First-principles data

In₉Ni₄Gd₁₁ [Cmmm, no. 65], (110)-oriented surface
functional: DFT-r2SCAN
adsorption energy of H by r2SCAN: -0.918 eV
adsorption energy of CO by r2SCAN: -3.06 eV
adsorption energy of H less that of CO by r2SCAN: 2.15 eV

AgZn3InS5 [P21]
functional: DD-RSH-CAM with spin-orbit coupling
calculated excess of the least direct gap over the band gap by DD-RSH-CAM: 0.00 eV

AuPt₆K₃B₂ [R3̄m, no. 166]
functional: DFT-r2SCAN
density: 11.83 g/cm³
energy above competing phases: -23 meV/atom
cohesive energy: 4.75 eV/atom
states at Fermi level: 0.29 per eV per atom

TeF₄ [P2₁2₁2₁, no. 19]
functional: r²SCAN+rVV10
shear modulus: 13 GPa
Young's modulus: 32 GPa

rocksalt BiLu
functional: r²SCAN+rVV10
net moment: 0.0 μB/atom

ZrLa₂O₅ [Pnma, no. 62], (013)-oriented surface
functional: r²SCAN+rVV10
surface energy: 1.1 J/m2

MoNa₃Cl₆ [P3̄1c, no. 163]
functional: r²SCAN+U+rVV10
density: 2.57 g/cm³
energy above competing phases: -2 meV/atom

Zn₃Ti₃C [Fd3̄m, no. 227]
functional: DFT-r2SCAN
energy of formation: -0.5 eV/atom

Ga₂Sc [Imma, no. 74]
functional: DFT-r2SCAN
volume: 18 Å³/atom
observed: volume = 18.06 Å³/atom (diffraction)

Hf2GeSiO8 [I-4]
functional: HSE06, of the electrons alone, at long wavelengths
birefringence: 0.031
refractive index: 1.995

Zr3TiO8 [P-1]
functional: DFT-HSE06
net moment: 0.0 μB/atom

Tm5In3 [P63/mcm], (0001) surface
functional: DFT-r2SCAN
surface energy: 1.1 J/m2

BaSb₂B₂O₇ [R32, no. 155]
functional: G0W0@r²SCAN, before the exciton
calculated band gap by G0W0, before the exciton: 4.47 eV

Ga₂Sb₂Te₅ [P3̄m1, no. 164]
functional: rev-vdW-DF2
net moment: 0.0 μB/atom

SnCdCu₂SeS₃ [Cm, no. 8], (010)-oriented surface
functional: DFT-r2SCAN
surface energy: 0.6 J/m2

wurtzite GaN, substitutional nickel on the gallium site
functional: r²SCAN, against HSE06's band edges
defect's acceptor level, above the valence-band top: 2.11 eV
defect's deepest level, from the nearer band edge: 1.08 eV

Ti₂Si₂O₇ [C2/m, no. 12]
functional: harmonic phonons (r²SCAN, with PBEsol+U's Born charges)
lowest optical phonon at Γ (negative if imaginary) by r2SCAN: 122 cm⁻¹
highest phonon at Γ without the LO shift by r2SCAN: 1185 cm⁻¹
lowest phonon among the waves that double the cell (negative if imaginary) by r2SCAN: 84 cm⁻¹
most imaginary phonon (negative, or 0 if there is none) by r2SCAN: 0 cm⁻¹
top of the phonon spectrum by r2SCAN: 1250 cm⁻¹
mean phonon frequency by r2SCAN: 477 cm⁻¹

Al₂GaN₃ [Cm, no. 8]
functional: G0W0 with spin-orbit coupling
calculated band gap: 5.2 eV
observed: Al2GaN3 (alloy, P63mc): band gap = 4.87 eV (film, optical transmittance and reflectance)

CdCuAgSiTe₄ [I4̄, no. 82]
functional: DFT-HSE06
energy of formation: -0.3 eV/atom

BaNpO₄(OH)·H₂O [P1̄, no. 2]
functional: DFT-r2SCAN
electronic permittivity by r2SCAN: 3.34

K2ZnSiTe4 [I-42m]
functional: r²SCAN+rVV10
density: 4.54 g/cm³
energy above competing phases: -14 meV/atom
cohesive energy: 3.02 eV/atom

Nb₃Te₂ [I4/mmm, no. 139]
functional: r²SCAN+D3
shear modulus: 35 GPa
Young's modulus: 89 GPa

TaLa₂LiO₆ [P2₁/c, no. 14]
functional: DFT-r2SCAN
shear modulus: 57 GPa
Young's modulus: 145 GPa

Mn₃Ta [Fm3̄m, no. 225], (110)-oriented surface
functional: DFT-r2SCAN
work function: 4.4 eV

SbAsTeSe₂ [R3m, no. 160]
functional: r²SCAN+rVV10
shear modulus: 23 GPa
Young's modulus: 58 GPa

ordered MgSiAs₁.₅P₀.₅ [C2, no. 5]
functional: r²SCAN+rVV10
net moment: 0.0 μB/atom

Nb₂Ta₂Ti [C2/m, no. 12], (510)-oriented surface
functional: DFT-r2SCAN
remark: on (510), next to Nb and Ti
energy of NH3's fragments side by side in r2SCAN: -2.78 eV

Ti5CuSb3 [P63/mcm], (10-10) surface
functional: DFT-r2SCAN
surface energy: 1.2 J/m2

ordered NiGe₀.₇₅Si₀.₂₅ [P2₁/m, no. 11], (102)-oriented surface, without spin polarization
functional: DFT-r2SCAN
work function: 5.0 eV

VScO₄ [P2/c, no. 13]
functional: r²SCAN+U
bulk modulus: 159 GPa
observed: VScO4 (zircon, I41/amd): bulk modulus = 178 GPa (300 K, high-pressure powder XRD)

Mg8Tl [I4/mmm], (301) surface
functional: DFT-r2SCAN
work function: 3.9 eV

SbTe₂F₆ [P1̄, no. 2], (001)-oriented surface
functional: r²SCAN+rVV10
surface energy: 0.2 J/m2